Calculated properties

CaB6 in Pm-3m, (110) surface, 14.7 Å film
functional: r²SCAN
calculated energy gap: 0.00 eV
observed: bulk CaB6 (Pm-3m): band gap 1.0 eV

Nb$_3$CN$_2$ in C2/m, No. 12, (100) facet, thickness t = 9.4 Å
functional: GGA-PBEsol
calculated energy gap: 0.00 eV

Bi6Sb2SeSTe10 in P1
functional: optB86b-vdW
calculated energy gap: 0.22 eV

B1 AlN
functional: HSE06
calculated energy gap: 5.97 eV
observed: AlN (P63mc): band gap 6.28 eV

orthorhombic VInO$_4$
functional: GGA-PBEsol
calculated energy gap: 2.92 eV

BiSbS$_3$ in Pnma, No. 62
functional: RPBE+D3
calculated energy gap: 1.09 eV

La2LuAlO6 in C2/m
functional: GGA-PBEsol
calculated energy gap: 3.77 eV

ordered Hf$_{0.5}$Zr$_{0.5}$N in R$\bar{3}$m, No. 166, (10$\bar{1}$0) facet, thickness t = 4.6 Å
functional: r²SCAN
calculated energy gap: 0.00 eV

ordered In$_{0.25}$Ga$_{0.75}$P in P3m1, No. 156, (11$\bar{2}$0) facet, thickness t = 9.9 Å
functional: HSE06@PBE
calculated energy gap: 2.14 eV

SnLi$_4$O$_4$ in P$\bar{1}$, No. 2
functional: SCAN
calculated energy gap: 1.84 eV

CdBiO2Cl in P21/m
functional: HSE06@PBE
calculated energy gap: 4.01 eV

ordered GaTe$_{0.5}$Se$_{0.5}$ in R3m, No. 160, 2D slab, 1 monolayer
functional: LDA
calculated energy gap: 1.10 eV
observed: GaTe0.5Se0.5 (alloy, monoclinic, C2/m): band gap 1.8 eV (nanostructure, photoluminescence)

Cu$_5$Ni in P4/mmm, No. 123, (110) facet, thickness t = 7.1 Å
functional: GGA-PBEsol
calculated energy gap: 0.00 eV

face-centered cubic Pt, (110) facet, thickness t = 6.9 Å
functional: RPBE+SOC
calculated energy gap: 0.00 eV
observed: bulk Pt (Fm-3m): band gap 0 eV (a metal, no gap)

SnOS in P2$_1$3, No. 198, (001) facet, thickness t = 8.6 Å
functional: GGA-PBEsol
calculated energy gap: 0.68 eV

B32 TlNa
functional: GGA-PBEsol
calculated energy gap: 0.00 eV